DFT results

With r2SCAN, we obtain for Ba2(SeO3)(SeO4) (P-1) a V/N of 18 Å^3/atom. With r2SCAN+D4, we obtain for orthorhombic SiH₂Cl₂ (#36) a V/N of 22 Å^3/atom. Calculations on cubic Pa₃Ir₃Sb₄ (#220) with r2SCAN+rVV10 yield a V/N of 22 Å^3/atom. With PBEsol, we obtain for InSb (Pa-3) a V/N of 31 Å^3/atom. In experiments on InSb (F-43m), the volume is 33.98 Å³/atom (diffraction). With r2SCAN+U, we obtain for trigonal BiCoAsO₆ (#149) a V/N of 12 Å^3/atom. Calculations on tetragonal scandium orthoarsenate (#88) with r2SCAN yield a V/N of 10 Å^3/atom. Calculations on SnBr2 (I41/amd) with r2SCAN+rVV10 yield a V/N of 35 Å^3/atom. Calculations on cubic antiperovskite Ca₃GeO with PBE yield a V/N of 21 Å^3/atom. In the lab, it shows a volume of 21.14 Å³/atom (diffraction). With HSE06, we obtain for rhombohedral ordered K₀.₅Na₀.₅Cu₂P (#160) a V/N of 24 Å^3/atom. Calculations on monoclinic lithium monophosphide (#14) with PBE yield a V/N of 16 Å^3/atom. In the lab, LiP (P21/c) shows a volume of 15.58 Å³/atom (diffraction). With r2SCAN, we obtain for NaFe2S3 (P21/m) a V/N of 23 Å^3/atom. With r2SCAN, we obtain for trigonal elemental silicon (#152) a V/N of 21 Å^3/atom. In experiments on Si (Fd-3m), the volume is 20.02 Å³/atom (298 K, diffraction). With rev-vdW-DF2, we obtain for trigonal GST-225 (#156) a V/N of 30 Å^3/atom. With r2SCAN+rVV10, we obtain for trigonal TlLaO₂ (#164) a V/N of 19 Å^3/atom. Calculations on Ca5Lu4O11 (C2/m) with r2SCAN yield a V/N of 14 Å^3/atom. Calculations on tetragonal Rb₄Pb₄Sn₅ (#79) with PBE yield a V/N of 46 Å^3/atom. Calculations on tetragonal Cs₂Tl₃Zn₂F₉ (#139) with r2SCAN+rVV10 yield a V/N of 18 Å^3/atom. With r2SCAN, we obtain for monoclinic ordered K₀.₅Na₀.₅BeP (#11) a V/N of 21 Å^3/atom. With r2SCAN, we obtain for orthorhombic CePtBe (#62) a V/N of 18 Å^3/atom. With r2SCAN+U, we obtain for monoclinic CoMnF₄ (#10) a V/N of 12 Å^3/atom. Calculations on rhombohedral Sr₃W₂O₉ (#167) with r2SCAN+rVV10 yield a V/N of 13 Å^3/atom. Calculations on tetragonal ScNi₄Zn₃ (#123) with PBE yield a V/N of 13 Å^3/atom. With r2SCANh, we obtain for trigonal SrZn₂P₂ (#164) a V/N of 20 Å^3/atom. With r2SCAN, we obtain for ScNbCo2 (Fm-3m) a V/N of 15 Å^3/atom.